tetragonal Ni$_3$Zn$_2$Al (space group P4/mmm), uniaxial [110] strain of -2.4%; DFT (PBE); V/N 12 Å^3/atom
LiCaAlF6 (space group P-31c), -1.5% biaxial strain in the (0001) plane; DFT (PBEsol); V/N 11 Å^3/atom; vs measured: unstrained LiCaAlF6 (P-31c): volume 11.63 Å³/atom (diffraction)
cubic BaNiWSnO$_6$ (space group F-43m); SevenNet-l3i5 (machine-learned potential); V/N 13 Å^3/atom
LiLaVAs2 (space group Pmmm), +3.6% biaxial strain in the (100) plane; DFT (PBEsol); V/N 20 Å^3/atom
In4N3Cl3 (space group Cm), +1% biaxial strain in the (001) plane; PET-MAD-S 1.6+D3(BJ) (machine-learned potential); V/N 21 Å^3/atom
orthorhombic AlB$_3$N$_4$ (space group Imm2), at a pressure of 1 GPa; PBE+D3(BJ); V/N 10 Å^3/atom
CdZnO2 (space group R3m), at 2 GPa; DFT (PBEsol); V/N 14 Å^3/atom
orthorhombic Sr$_2$Mn$_2$O$_5$ (space group Pbam), AFM stacking of FM (100) layers; PBEsol+U; V/N 13 Å^3/atom; vs measured: Sr2Mn2O5 (Pbam): volume 12.58 Å³/atom (diffraction)
hexagonal HgS (space group P6$_3$mc); PET-MAD-S 1.6 (machine-learned potential); V/N 26 Å^3/atom; vs measured: HgS (F-43m): volume 25.05 Å³/atom (diffraction)
4H-Ge, at a pressure of 8 GPa; rSCAN; V/N 21 Å^3/atom; vs measured: Ge (Fd-3m) at ambient pressure: volume 22.64 Å³/atom (298 K, diffraction)
gray As (space group R-3m), uniaxial [1-100] strain of -1.2%; SevenNet-l3i5+D3(BJ) (machine-learned potential); V/N 21 Å^3/atom; vs measured: unstrained As (R-3m): volume 21.52 Å³/atom (299 K, diffraction)
MnSnO3 (space group R3c); MACE-MPA-0 (machine-learned potential) (remark: not the ground state); V/N 12 Å^3/atom; vs measured: MnSnO3 (R-3): volume 12.02 Å³/atom (diffraction)
rhombohedral CuTlO$_2$ (space group R-3m); PET-MAD-S 1.6 (machine-learned potential); V/N 15 Å^3/atom
InB3O6 (space group C2); DFT (PBEsol); V/N 12 Å^3/atom
tetragonal NbRu$_2$Al (space group P4/mmm); r2SCAN meta-GGA; V/N 15 Å^3/atom; vs measured: NbRu2Al (Fm-3m): volume 14.43 Å³/atom (diffraction)
CdI2-type PtSe$_2$, under biaxial strain of +2.4% in the (0001) plane; PBE+D3(BJ); V/N 20 Å^3/atom; vs measured: unstrained PtSe2 (P-3m1): volume 20.18 Å³/atom (diffraction)
rhombohedral GaAl$_4$As$_5$ (space group R3m); DFT (PBE); V/N 24 Å^3/atom
rhombohedral Mg$_2$TiGeO$_6$ (space group R3), under biaxial strain of -1.6% in the (10-10) plane; rigid-ion Morse (force field); V/N 10 Å^3/atom
orthorhombic Mn$_2$Ir$_5$GeP$_2$ (space group Pbam); DFT (PBE); V/N 15 Å^3/atom
SnGe2SiO8 (space group Pm); MACE-MPA-0 (machine-learned potential); V/N 10 Å^3/atom
Zn2Al2O5 (space group P63/mmc), at 4 GPa; PBEsol+D3(BJ); V/N 10 Å^3/atom
trigonal Ga$_3$AlAs$_4$ (space group P3m1); GFN1-xTB (tight binding); V/N 23 Å^3/atom
Al2GaNP2 (space group P3m1); PET-OMAD-S+D3(BJ) (machine-learned potential); V/N 17 Å^3/atom
alpha-quartz SiO$_2$ (space group P3$_2$21); r2SCAN meta-GGA; V/N 13 Å^3/atom; vs measured: volume 12.58 Å³/atom (298 K, diffraction)